Calculations on silver metaborate (I-42d, No. 122) with GW (G0W0 from HSE06) yield a computed largest energy gap near the Fermi level of 3.357 eV and a computed E_LUMO − E_HOMO of 3.357 eV.

With HSE06, we obtain for Al substituting for Zn in ZnBi2MnO6 (R3) (1 in 4) a computed largest energy gap near the Fermi level of 2.301 eV, a computed E_LUMO − E_HOMO of 2.301 eV, a total spin magnetic moment of the cell of 13 Bohr magnetons and a largest on-site spin moment of 3.453 Bohr magnetons.

Calculations on neutral antisite Hg on the Te sublattice (next to 1 Hg and 3 Mg) in ordered Hg₀.₅Mg₀.₅Te (R3m, No. 160) (28-atom cell) with HSE06@PBE yield a computed largest energy gap near the Fermi level of 1.217 eV and a computed E_LUMO − E_HOMO of 1.217 eV.

Calculations on KHfO₃ (potassium hafnium oxide) (C2/m, No. 12) with HISS yield a computed largest energy gap near the Fermi level of 6.499 eV and a computed E_LUMO − E_HOMO of 6.499 eV.

With HSE06, we obtain for the neutral O vacancy (next to 3 Ga and 1 Sc) in Sc₂Ga₂GeO₈ (C2/m, No. 12) (26-atom cell) a computed largest energy gap near the Fermi level of 3.236 eV and a computed E_LUMO − E_HOMO of 3.236 eV.

With HSE06, we obtain for a substitutional S impurity at the N site (next to 1 Ga and 3 In) in In₂GaN₃ (indium gallium nitride) (C222₁, No. 20) (1 in 12) a computed largest energy gap near the Fermi level of 0.829 eV and a computed E_LUMO − E_HOMO of 0.000 eV.

With B3LYP, we obtain for a neutral Xe interstitial in K2CdPbO4 (P2/m) (32-atom cell) a computed largest energy gap near the Fermi level of 2.676 eV and a computed E_LUMO − E_HOMO of 2.676 eV.

With GAM, we obtain for a substitutional O impurity at the N site (next to 3 Al and 1 Sc) in ScGaAlN₃ (scandium gallium aluminum nitride) (P6₃mc, No. 186) (1 in 18) (remark: doubtful: the moment doesn't fit the electron count, so bands are partly filled on this k-mesh) a computed largest energy gap near the Fermi level of 2.337 eV and a computed E_LUMO − E_HOMO of 0.000 eV.

With r2SCAN0, we obtain for In₁₁GaAl₆As₁₈ (indium gallium aluminum arsenide) (P1, No. 1) a computed largest energy gap near the Fermi level of 1.973 eV and a computed E_LUMO − E_HOMO of 1.973 eV.

Calculations on a substitutional As impurity at the N site in Zn₃WN₄ (zinc tungsten nitride) (I-42m, No. 121) (1 in 16) with DD-RSH-CAM yield a computed largest energy gap near the Fermi level of 2.336 eV and a computed E_LUMO − E_HOMO of 2.336 eV. Experimentally, undoped Zn3WN4 (Pmn21) has a band gap of 4.0 eV (powder, diffuse reflectance).

With HISS, we obtain for a substitutional Cu impurity at the Zn site in ZnGaAlS₄ (zinc gallium aluminum sulfide) (I-4, No. 82) (1 in 5) a computed largest energy gap near the Fermi level of 2.659 eV, a computed E_LUMO − E_HOMO of 1.711 eV, a total spin magnetic moment of the cell of 1 Bohr magnetons and a largest on-site spin moment of 0.580 Bohr magnetons.

Calculations on the neutral Si vacancy in ordered Ge₀.₅Si₂Sn₀.₅C₂ (I-4, No. 82) (40-atom cell) with MS0 yield a computed largest energy gap near the Fermi level of 0.955 eV and a computed E_LUMO − E_HOMO of 0.955 eV.

With HSE06, we obtain for a substitutional In impurity at the Hg site in Cu₂HgSiSSe₃ (Cm, No. 8) (20% In) a computed largest energy gap near the Fermi level of 0.811 eV and a computed E_LUMO − E_HOMO of 0.000 eV.

Calculations on a substitutional As impurity at the Ge site (site 1 of 3) in ordered Si₀.₅Ge₀.₅ (P-6m2, No. 187) (1 in 24) with LAK (remark: doubtful: the moment doesn't fit the electron count, so bands are partly filled on this k-mesh) yield a computed largest energy gap near the Fermi level of 0.261 eV and a computed E_LUMO − E_HOMO of 0.000 eV. Experimentally, Si0.5Ge0.5 (alloy, amorphous) has an optical gap of 1.43 eV (film, hydrogenated a-Si,Ge:H, about 50 at.% Ge, magnetron sputtered, Tauc plot).

Calculations on a substitutional Zn impurity at the W site in tungstia (P-42₁m, No. 113) (1 in 8) with SCAN+rVV10 (remark: doubtful) yield a computed largest energy gap near the Fermi level of 0.599 eV. In experiments on WO3 (P21/c), the band gap is 2.8 eV (n-type).

With PBE0, we obtain for Se substituting for I (next to 3 K, 2 Na and 1 Tl) in K2NaTlI4 (P2/m) (1 in 16) a computed largest energy gap near the Fermi level of 2.654 eV, a computed E_LUMO − E_HOMO of 1.832 eV, a total spin magnetic moment of the cell of 1 Bohr magnetons and a largest on-site spin moment of 0.408 Bohr magnetons.

Calculations on the neutral C vacancy (site 1 of 3) in Sn₂Si₄C₅Ge (P2, No. 3) (24-atom cell) with HSE06 yield a computed largest energy gap near the Fermi level of 0.867 eV and a computed E_LUMO − E_HOMO of 0.867 eV.

With MGGAC, we obtain for the neutral Te vacancy (site 2 of 3) in Mg₂Cd₃HgTe₆ (magnesium cadmium mercury telluride) (P-4m2, No. 115) (24-atom cell) a computed largest energy gap near the Fermi level of 1.809 eV and a computed E_LUMO − E_HOMO of 1.809 eV.

With TASK, we obtain for Al substituting for Sn in FrSnBr3 (Pm-3m) (12.5% Al) (remark: doubtful) a computed largest energy gap near the Fermi level of 0.443 eV.

Calculations on a substitutional Bi impurity at the Ir site in honeycomb lithium iridate (1 in 6) with AM05 yield a computed largest energy gap near the Fermi level of 1.020 eV and a computed E_LUMO − E_HOMO of 0.219 eV. When undoped Li2IrO3 (C2/m) is measured, the band gap is 0.34 eV (optical conductivity onset).

Calculations on the neutral Zn vacancy (site 5 of 5) in ordered Cd₀.₃₇₅Zn₀.₆₂₅Se (Pmm2, No. 25) (32-atom cell) with HSE06 (remark: doubtful: the moment doesn't fit the electron count, so bands are partly filled on this k-mesh) yield a computed largest energy gap near the Fermi level of 1.221 eV, a computed E_LUMO − E_HOMO of 0.000 eV, a total spin magnetic moment of the cell of 1.25 Bohr magnetons and a largest on-site spin moment of 0.239 Bohr magnetons.

Calculations on the neutral P vacancy (site 5 of 6) in Al₇P₆As (R3m, No. 160) (56-atom cell) with HSE06 (remark: doubtful) yield a computed largest energy gap near the Fermi level of 0.690 eV, a total spin magnetic moment of the cell of 0.500 Bohr magnetons and a largest on-site spin moment of 0.049 Bohr magnetons.

Calculations on a substitutional In impurity at the Sn site (site 2 of 2) in ordered Sn₀.₇₅Ge₀.₂₅O₂ (C222, No. 21) (1 in 9) with HSE06 yield a computed largest energy gap near the Fermi level of 2.790 eV, a computed E_LUMO − E_HOMO of 0.195 eV, a total spin magnetic moment of the cell of 1 Bohr magnetons and a largest on-site spin moment of 0.209 Bohr magnetons.

With r2SCAN0, we obtain for the neutral Ac vacancy in Na₂AcYSe₄ (sodium actinium yttrium selenide) (P2/m, No. 10) (32-atom cell) a computed largest energy gap near the Fermi level of 2.137 eV, a computed E_LUMO − E_HOMO of 0.000 eV, a total spin magnetic moment of the cell of 3 Bohr magnetons and a largest on-site spin moment of 0.378 Bohr magnetons.

With PBEsol, we obtain for a neutral Al self-interstitial in Ga₂AlP₃ (gallium aluminum phosphide) (Cm, No. 8) (36-atom cell) a computed largest energy gap near the Fermi level of 0.755 eV and a computed E_LUMO − E_HOMO of 0.000 eV.

Calculations on distrontium stannate (P4₂/ncm, No. 138) with SCAN+rVV10 yield a computed largest energy gap near the Fermi level of 3.536 eV and a computed E_LUMO − E_HOMO of 3.536 eV. Measurements on Sr2SnO4 (Cmce) find an optical gap of 4.6 eV (roughly, at an unstated temperature, by optical absorption).

Calculations on rutile GeO2 (P42/mnm) with r2SCAN yield a computed largest energy gap near the Fermi level of 2.405 eV and a computed E_LUMO − E_HOMO of 2.405 eV. In experiments on it, the band gap is 4.68 eV (rutile).

Calculations on a substitutional Cd impurity at the Cu site in a sheet of CuC₄N₂H₄Cl₂ (1 in 4) with HSEsol yield a computed largest energy gap near the Fermi level of 2.936 eV, a computed E_LUMO − E_HOMO of 2.936 eV, a total spin magnetic moment of the cell of 3 Bohr magnetons and a largest on-site spin moment of 0.691 Bohr magnetons.

Calculations on the neutral Se vacancy (next to 1 Pt and 2 Sn) in a sheet of SnPtS₂Se₂ (36-atom cell) with HSE06 yield a computed largest energy gap near the Fermi level of 1.733 eV and a computed E_LUMO − E_HOMO of 1.733 eV.

With TASK, we obtain for Al2SiS (I-42d) a computed largest energy gap near the Fermi level of 1.833 eV and a computed E_LUMO − E_HOMO of 1.833 eV.

With DD-r2SCANH, we obtain for BiTeO4 (Cc) a computed largest energy gap near the Fermi level of 4.381 eV and a computed E_LUMO − E_HOMO of 4.381 eV.

Calculations on Cr substituting for Mn in MnBiVO5 (P1) (1 in 4) with r2SCAN (remark: doubtful: the cell isn't fully relaxed) yield a computed largest energy gap near the Fermi level of 1.009 eV and a computed E_LUMO − E_HOMO of 0.306 eV. As measured, undoped MnBiVO5 (P-1) has a band gap of 1.8 eV (powder, diffuse reflectance).